First-principles data

| compound | symmetry | experiment | method | volume per atom [Å3/atom] |
|---|---|---|---|---|
| Al2Ga3Y | C2/c | - | r2SCAN | 19.1 |
| CaRh4As2 | P42/mnm | - | r2SCAN | 16.2 |
| CeH3S3O12 | P63 | - | r2SCAN+U | 11.9 |
| LiNb3Cl8 | Cmce | - | r2SCAN | 24.1 |
| UO2(NO3)2·6H2O | Cmc21 | - | r2SCAN+rVV10 | 9.5 |
| CsBaMnS4 | P21/m | - | r2SCAN+rVV10 | 28.8 |
| alpha1-Cr2P2O7 | C2/c | volume = 11.83 Å³/atom (140 K, diffraction) | r2SCAN+U | 11.9 |
| Zn3Li4NaF12 | Im-3 | - | r2SCAN | 10.0 |
| AgPd2Y3 | P4/mmm | - | r2SCAN | 22.2 |
| Fr2InGaCl6 | Fm-3m | - | r2SCAN+rVV10 | 30.8 |
| AlAu2Pd2 | I4/mmm | - | r2SCAN | 15.6 |
| InHg2RbF8 | P-1 | - | r2SCAN | 16.9 |
| AlNiScN | P4/nmm | - | r2SCAN | 12.8 |
| Y2Pt4AgAl3 | P-4m2 | - | r2SCAN | 18.6 |
| KCaInCl6 | P-31c | - | r2SCAN+rVV10 | 29.4 |
| Pd6Ba2SiSb | R-3m | - | r2SCAN | 22.8 |
| PaMnCo2O6 | P1 | - | r2SCAN+U | 11.8 |
| C14H12MnN2O4S | P-1 | - | r2SCAN+rVV10 | 9.7 |
| TlRb3F6 | I4/mmm | volume = 20.11 Å³/atom (diffraction) | r2SCAN | 22.6 |
| cubic IrNiSr2O6 | - | - | r2SCAN+U | 12.2 |
| Mg2PH | R-3m | - | r2SCAN | 20.4 |
| C18H36La2O18S6 | P-1 | - | r2SCAN+rVV10 | 9.8 |
| InPd4Sr2Si3 | P-4m2 | - | r2SCAN | 19.6 |
| C12H10Cl2N2O2 | P-1 | - | r2SCAN+rVV10 | 10.7 |
| ZnCu6Ti | C2/m | - | r2SCAN | 12.3 |
| ordered Hg0.5Cd0.5F3 | R-3 | - | r2SCAN | 14.8 |
| Zr5Ru3 | P4/mmm | - | r2SCAN | 18.6 |
| CrTl2O4 | Pnma | volume = 17.92 Å³/atom (diffraction) | r2SCAN | 18.0 |
| NiLa2GeO6 | P21/c | - | r2SCAN+U | 11.8 |
| InAg4Ca3 | P4/mmm | - | r2SCAN | 23.4 |
| AlPt6Sr2B | R-3m | - | r2SCAN | 18.5 |
| Ga6Rh5Fe | Immm | - | r2SCAN | 13.3 |